Crystal, Symmetry, Case, Theory, Remark, Result, measured
MgCd2Zn3O6, Pm, "neutral Cd vacancy (site 2 of 2), 24-atom cell", DD-RSH-CAM, doubtful, calculated width of the largest electronic gap close to EF 2.048 eV; calculated E_LUMO − E_HOMO 2.048 eV, -
MoSnIn2O8, Cmmm, -, DFT (PBEsol), -, calculated width of the largest electronic gap close to EF 0.780 eV; calculated E_LUMO − E_HOMO 0.780 eV, -
Al3NP2, P63mc, -, HSE06 hybrid DFT, -, calculated width of the largest electronic gap close to EF 0.938 eV; calculated E_LUMO − E_HOMO 0.938 eV, -
SnAg2BeSe4, I-42m, -, HSEsol, -, calculated width of the largest electronic gap close to EF 0.644 eV; calculated E_LUMO − E_HOMO 0.644 eV, -
ErH2O2Cl, P21/m, -, HLE17, -, calculated width of the largest electronic gap close to EF 0.358 eV; calculated E_LUMO − E_HOMO 0.358 eV, -
Al3Ga5AsSb7, Pmm2, "neutral gallium on the aluminum site (site 2 of 3), 32-atom supercell", HSE06 hybrid DFT, -, calculated width of the largest electronic gap close to EF 0.910 eV; calculated E_LUMO − E_HOMO 0.910 eV, -
RuLaBa2O6, P-1, "neutral native barium interstitial, 30-atom supercell", HSE06 hybrid DFT, "not the ground state; doubtful: the run may have ended in a false, metastable or unconverged electronic or spin state", calculated width of the largest electronic gap close to EF 0.564 eV; calculated E_LUMO − E_HOMO 0.000 eV; highest spin moment of any atom 1.568 μ_B, -
WO3, Pbcm, "molybdenum substituting for tungsten, substitution level 1/8", LDA+U, -, calculated width of the largest electronic gap close to EF 1.127 eV; calculated E_LUMO − E_HOMO 1.127 eV, WO3 (P21/c): band gap = 2.8 eV (n-type)
Hg4SSe2Te, Pmm2, "zinc substituting for mercury (next to 2 Se and 2 Te), substitution level 1/16", PBE0, doubtful, calculated width of the largest electronic gap close to EF 0.324 eV; calculated E_LUMO − E_HOMO 0.324 eV, -
In4P2AsSb, P-4m2, "neutral phosphorus on the antimony site, 32-atom supercell", HSE06 hybrid DFT, -, calculated width of the largest electronic gap close to EF 0.449 eV; calculated E_LUMO − E_HOMO 0.449 eV, -
BaSiSe3, C2/m, "Ga substituting for Si, 1 in 8", DFT-LDA, -, calculated width of the largest electronic gap close to EF 1.992 eV; calculated E_LUMO − E_HOMO 0.000 eV, -
KGeO6I, P312, -, DD-RSH-CAM+SOC, -, calculated width of the largest electronic gap close to EF 7.454 eV; calculated E_LUMO − E_HOMO 7.454 eV, -
ordered InTe0.5S0.5, -, free-standing 2D crystal, r2SCAN+rVV10, -, calculated width of the largest electronic gap close to EF 1.258 eV; calculated E_LUMO − E_HOMO 1.258 eV, -
BeCN2, I-4m2, -, HSE06 hybrid DFT, -, calculated width of the largest electronic gap close to EF 5.008 eV; calculated E_LUMO − E_HOMO 5.008 eV, -
zinc-blende ZnS, -, "tellurium substituting for zinc, substitution level 1/16", DFT (PBEsol), -, calculated width of the largest electronic gap close to EF 1.143 eV; calculated E_LUMO − E_HOMO 1.143 eV, "undoped ZnS (sphalerite, F-43m): band gap = 3.6 eV (at Γ)"
MgLa2O4, Cmce, "Ga substituting for Mg, 1 in 4", HSE06 hybrid DFT, -, calculated width of the largest electronic gap close to EF 3.523 eV; calculated E_LUMO − E_HOMO 0.000 eV, -
CuCNS, P63mc, "Ge substituting for N, 1 in 8", HSE06 hybrid DFT, -, calculated width of the largest electronic gap close to EF 2.208 eV; calculated E_LUMO − E_HOMO 0.000 eV, undoped CuCNS (P63mc): band gap = 3.6 eV
Ba3ZrTi2O9, P-3m1, "neutral Ti vacancy, 30-atom cell", HSE06 hybrid DFT, -, calculated width of the largest electronic gap close to EF 0.943 eV; calculated E_LUMO − E_HOMO 0.536 eV; total spin magnetic moment of the cell 4 μ_B; highest spin moment of any atom 0.612 μ_B, -
InTlSr2I6, R3, "neutral iodine vacancy defect (site 1 of 2), 30-atom supercell", HSE06 hybrid DFT, -, calculated width of the largest electronic gap close to EF 1.959 eV; calculated E_LUMO − E_HOMO 0.885 eV; total spin magnetic moment of the cell 1 μ_B; highest spin moment of any atom 0.119 μ_B, -
O1-NiO2, P-3m1, "Si substituting for Ni, 1 in 9", r2SCAN meta-GGA, -, calculated width of the largest electronic gap close to EF 1.425 eV; calculated E_LUMO − E_HOMO 1.425 eV, -
Bi3O4Br, P4/mmm, "lead substituting for bismuth (8-fold site), substitution level 1/12", MS1, -, calculated width of the largest electronic gap close to EF 0.487 eV; calculated E_LUMO − E_HOMO 0.350 eV, -
Sn3GeS4Se4, -, sheet, HISS, -, calculated width of the largest electronic gap close to EF 1.570 eV; calculated E_LUMO − E_HOMO 1.570 eV, -
majindeite (Mo3Mg2O8), -, "vanadium substituting for molybdenum, substitution level 1/6", SOGGA11, "doubtful: the cells may differ in a second way, such as a distortion that only some of them made, so their differences needn't come from the stated change", calculated width of the largest electronic gap close to EF 0.446 eV; calculated E_LUMO − E_HOMO 0.045 eV, -
chalcopyrite InCuS2, -, "silver substituting for indium, substitution level 1/8", HSE06 hybrid DFT, -, calculated width of the largest electronic gap close to EF 1.024 eV; calculated E_LUMO − E_HOMO 0.000 eV, "undoped InCuS2 (chalcopyrite, I-42d): band gap = 1.53 eV"
AlSrSiN3, P21, "neutral aluminum on the strontium site, 48-atom supercell", DD-r2SCANH, -, calculated width of the largest electronic gap close to EF 2.806 eV; calculated E_LUMO − E_HOMO 2.806 eV; total spin magnetic moment of the cell 1 μ_B; highest spin moment of any atom 0.220 μ_B, -
SrCaNI, R3m, "Bi substituting for Ca, 1 in 7", HSE06 hybrid DFT, -, calculated width of the largest electronic gap close to EF 1.292 eV; calculated E_LUMO − E_HOMO 0.974 eV; total spin magnetic moment of the cell 1 μ_B; highest spin moment of any atom 0.121 μ_B, -
Zn4HgMgS6, P3m1, -, DD-PBE0, -, calculated width of the largest electronic gap close to EF 2.110 eV; calculated E_LUMO − E_HOMO 2.110 eV, -
CrMgRbF6, P312, "manganese substituting for chromium, substitution level 1/6", PBE0-1/3, doubtful, calculated width of the largest electronic gap close to EF 5.616 eV, -
GeS2, I-42d, "Nb substituting for Ge, 1 in 10", DFT (PBEsol), -, calculated width of the largest electronic gap close to EF 1.236 eV; calculated E_LUMO − E_HOMO 0.316 eV, undoped GeS2 (phase not stated): band gap = 3.4 eV
KHO, P21/c, "Rb substituting for K, 1 in 24", DFT-LDA, "doubtful: the cells may differ in a second way, such as a distortion that only some of them made, so their differences needn't come from the stated change", calculated width of the largest electronic gap close to EF 3.459 eV; calculated E_LUMO − E_HOMO 3.459 eV, -
AlGa6P7, R3m, "arsenic substituting for phosphorus (site 3 of 7), substitution level 1/21", r2SCAN+SOC, -, calculated width of the largest electronic gap close to EF 1.784 eV; calculated E_LUMO − E_HOMO 1.784 eV, -
LaSF, Pnma, "Se substituting for S, 12.5% Se", HSE06 hybrid DFT, -, calculated width of the largest electronic gap close to EF 4.004 eV; calculated E_LUMO − E_HOMO 4.004 eV, "undoped LaSF (tetragonal, PbFCl type, P4/nmm): optical gap = 3.0 eV (diffuse reflectance)"